When Zr2LaNaO6 [Cm, no. 8] is calculated with MACE-MPA-0 (machine-learned potential), the formation energy is -3.27 eV atom⁻¹.
We ran HSE06@PBE on GaInPAs [P3m1, no. 156] (-3% uniaxial strain parallel to [0001]) and found that its calculated minimum direct band gap is 0.841 eV.
We ran PBEsol on Hg2TeS [P4/mmm, no. 123] and found that its formation energy is 0.00 eV atom⁻¹.
In the lab, AgGaO2 (R-3m) shows a bulk modulus of 169 GPa (3-layer polytype, powder, synchrotron XRD to 9.7 GPa). We ran PBEsol on α-silver gallate and found that its bulk modulus K is 156 GPa.
When hafnium germanate (HfGeO4) [I-4m2, no. 119] is calculated with PBE, the electron effective mass is 0.51 m_0.
When NbZrF6 [I4/mmm, no. 139] is calculated with PBEsol, the density is 3.508 g cm⁻³, the avg. NN distance r_NN is 2.065 Å, the lattice constant a is 5.841 Å, the lattice parameter c is 8.270 Å and the avg. NN distance at the Nb site (6 neighbors) is 2.067 Å.
We ran r2SCAN on ScSb2FeO6 [R3m] and found that its calculated band-gap energy is 1.83 eV.
When W3ZrSe8 [Pmm2] (-1% uniaxial strain along [001]) is calculated with GFN1-xTB (tight binding), the average DOS within approximately ±0.4 eV of the Fermi level is 0.315 states/eV per atom, the energy difference ΔE with respect to the unstrained lattice is 0.782 meV atom⁻¹ and the σ (uniaxial, tension positive) is -1.241 GPa.
When Zr3Ge3N8 [R3, no. 146] is calculated with PBE, the formation energy is -0.58 eV atom⁻¹.
When InAlO3 [C2/m] (at 6 GPa) is calculated with PBE (remark: doubtful), the harmonic average of the effective mass of holes over crystal directions is 4.103 m_0.
When NiAs-type titanium monosulphide is calculated with MACE-MPA-0 (machine-learned potential), the energy relative to the R-3m phase is -77.18 meV atom⁻¹.
When BAlNP [R3m, no. 160] is calculated with HSE06@PBE, the calculated minimum direct band gap is 2.517 eV.
When Al2NiTi [I4/mmm, no. 139] (+4.5% strain along [001], no Poisson relaxation) is calculated with PBE (remark: without LO-TO splitting), the top zone-centre optical mode is 329 cm⁻¹.
When HfZr3O8 [Amm2] is calculated with PBE, the lattice constant a is 3.615 Å, the b-axis lattice constant is 7.226 Å, the lattice parameter c is 10.54 Å, the density is 7.001 g cm⁻³, the avg. NN distance r_NN is 2.074 Å and the d_min(Hf–first shell) is 2.064 Å.
When Ga4As3Sb [R3m] is calculated with PET-OMAD-S (machine-learned potential), the formation energy is -0.24 eV atom⁻¹.
When Zr2PbBaO6 [P4mm, no. 99] is calculated with r2SCAN, the density is 7.034 g cm⁻³, the avg. NN distance r_NN is 2.207 Å, the lattice constant a is 4.179 Å, the lattice parameter c is 8.422 Å and the avg. NN distance at the Zr site (6 neighbors) is 2.098 Å.